Q: What does PET-OMat-S+D3(BJ) (machine-learned potential) give for In2TeSe (Cm)?
A: The formation energy from the elements is -0.38 eV/atom.

Task: estimate the SCAN result for monoclinic Co3NiSi2 (Pm, no. 6) (remark: doubtful: it includes the strain energy of another functional's geometry).
Answer: formation energy from the elements -0.46 eV/atom

Q: What does revPBE give for a 2D form of trigonal Sn3SiGeC3 (P3m1, no. 156) (1 layer) (remark: doubtful: it includes the strain energy of another functional's geometry)?
A: The formation energy from the elements is 0.47 eV/atom.

Task: estimate the PW91 result for trigonal C2Si (P3m1, no. 156) (remark: doubtful: it includes the strain energy of another functional's geometry).
Answer: formation energy from the elements 0.24 eV/atom

Task: estimate the DFT (LDA) result for theta-Al2O3 (remark: doubtful: it includes the strain energy of another functional's geometry).
Answer: formation energy from the elements -3.35 eV/atom
Experimentally, Al2O3 (α, R-3c) has a formation enthalpy of -1675.7 kJ/mol.

Task: estimate the DFT-PBEsol result for cubic CsRbNaScF6 (F-43m, no. 216).
Answer: formation energy from the elements -3.34 eV/atom

Q: What does DFT-PBE give for cubic Ir2P (Fm-3m, no. 225)?
A: The formation energy from the elements is -0.38 eV/atom.

Q: What does DFT-PBE give for HfRhGe (P-62m)?
A: The formation energy from the elements is -0.86 eV/atom.

Q: What does PET-OMAD-S (machine-learned potential) give for hexagonal HfVN2 (P-6m2, no. 187)?
A: The formation energy from the elements is -1.49 eV/atom.

Q: What does DFT (LDA) give for clausthalite (PbSe)?
A: The formation energy from the elements is -0.53 eV/atom.
Experimentally, PbSe (Fm-3m) has a formation enthalpy of -102.9 kJ/mol (298 K).

Q: What does DFT (LDA) give for a 2D form of tetragonal CuSnO2 (P4mm, no. 99) (1 layer)?
A: The formation energy from the elements is -0.93 eV/atom.

Task: estimate the DFT-PBE result for rhombohedral MgZnGeSiO6 (R3, no. 146).
Answer: formation energy from the elements -2.13 eV/atom

Q: What does DFT-PBE give for monoclinic Na4MnNiCl8 (P2/m, no. 10)?
A: The formation energy from the elements is -1.41 eV/atom.

Q: What does vdW-DF give for a 2D form of rhombohedral BiNbC2 (R3m, no. 160) (1 layer) (remark: doubtful: it includes the strain energy of another functional's geometry)?
A: The formation energy from the elements is 0.69 eV/atom.

Q: What does DFT-PBE give for monoclinic H2YGaO4 (Pm, no. 6)?
A: The formation energy from the elements is -2.03 eV/atom.

Q: What does DFT-PBEsol give for monoclinic Ti2GeSi3 (P2/c, no. 13)?
A: The formation energy from the elements is -0.61 eV/atom.

Task: estimate the MACE-MPA-0 (machine-learned potential) result for monoclinic Mg2Zn3O5 (Cm, no. 8).
Answer: formation energy from the elements -2.05 eV/atom

Q: What does DFT-r2SCAN give for monoclinic YTaSe3S3 (Pm, no. 6) (remark: doubtful: it includes the strain energy of another functional's geometry)?
A: The formation energy from the elements is -1.05 eV/atom.

Task: estimate the PET-MAD-S 1.6 (machine-learned potential) result for InBiGaAlSb4 (I-4).
Answer: formation energy from the elements -0.04 eV/atom

Q: What does MACE-MPA-0+D3(BJ) (machine-learned potential) give for monoclinic Ga3Te2Se (Cm, no. 8)?
A: The formation energy from the elements is -0.40 eV/atom.

Q: What does DFT (LDA) give for a 2D form of monoclinic Ga2TeSe (Cm, no. 8) (1 layer) (remark: doubtful: it includes the strain energy of another functional's geometry)?
A: The formation energy from the elements is -0.37 eV/atom.

Q: What does DFT-PBE give for rhombohedral LaCoO3 (R-3c, no. 167)?
A: The formation energy from the elements is -2.36 eV/atom.
When it is measured, the formation enthalpy is -1232 kJ/mol (powder, 298.15 K, acid solution calorimetry).

Task: estimate the DFT-PBE result for trigonal MnCo2 (P-3m1, no. 164) (remark: doubtful: it includes the strain energy of another functional's geometry).
Answer: formation energy from the elements 0.11 eV/atom

Task: estimate the DFT-PBE result for orthorhombic MgZnO2 (Cmmm, no. 65).
Answer: formation energy from the elements -2.03 eV/atom